compound	space group	system	method	result	lab value
tetradymite (Bi2Te2S)	-	strained +3.38% in shear between [1-100] and [0001]	r²SCAN+rVV10	lowest optical phonon frequency at Γ (imaginary shown as negative) 34.92 cm-1	-
Sr2CaSe3	P-3m1, No. 164	-	OFR2	cell volume per atom 28.3 Å3/atom	-
defect chalcopyrite CdIn2Te4	I-4	-	DD-r²SCANH	theoretical lowest direct band-gap energy E_dir 1.845 eV	smallest direct gap = 1.25 eV
ordered ZnS0.4Te0.6	Imm2, No. 44	-	PET-OMat-S+D3(BJ) (machine-learned potential)	lowest optical phonon frequency at Γ (imaginary shown as negative) 42.90 cm-1; average lattice thermal conductivity at 300 K 7.558 W/(m K); lattice thermal conductivity (κxx + κyy + κzz)/3 at 300 K with one isotope per element 7.798 W/(m K)	-
TiTaRu4Al2	P4/mmm, No. 123	-	GAM	enthalpy of formation -0.73 eV per atom	-
V2CuC	R-3m, No. 166	-	r²SCAN	density of states within about 0.2 eV of the Fermi energy 0.763 states/eV per atom; mean Fermi velocity ⟨vF⟩ 2.857 10⁵ m/s; Drude ħω_p (rms average over x, y and z) 4.166 eV; in-plane Drude plasma frequency 4.175 eV; c-axis Drude plasma frequency 4.147 eV; direction-averaged ρλ 9.634 10⁻¹⁶ Ω m²	-
SnZrSi2O7	C2, No. 5	-	B3LYP	theoretical lowest direct band-gap energy E_dir 4.697 eV	-
ordered Ta0.5Nb1.5Ni	Amm2, No. 38	-2.4% (100) biaxial strain	r²SCAN	density of states within about 0.2 eV of the Fermi energy 0.807 states/eV per atom; E_strained − E_unstrained 8.359 meV atom⁻¹; average in-plane stress (tensile positive) -3.113 GPa	-
TaPd2Pt	P4/mmm, No. 123	-	LDA	lowest optical phonon frequency at Γ (imaginary shown as negative) 111.9 cm-1	-
PdSn2	Fm-3m, No. 225	-	MS-B86bl	enthalpy of formation -0.46 eV per atom	PdSn2 (I41/acd): formation enthalpy = -150 kJ/mol, or -0.518 eV per atom (at 300 K, by direct drop calorimetry)
Sr3ZnO4	Cmmm, No. 65	-	r²SCAN	enthalpy of formation -2.49 eV per atom	-
LiSiNO	R3m, No. 160	-	PET-OMat-S (machine-learned potential)	lowest optical phonon frequency at Γ (imaginary shown as negative) 229.5 cm-1; average lattice thermal conductivity at 300 K 84.48 W/(m K); lattice thermal conductivity κ⊥ (normal to c) at 300 K 116.0 W/(m K); c-axis lattice thermal conductivity at 300 K 21.38 W/(m K); lattice thermal conductivity (κxx + κyy + κzz)/3 at 300 K with one isotope per element 89.52 W/(m K)	-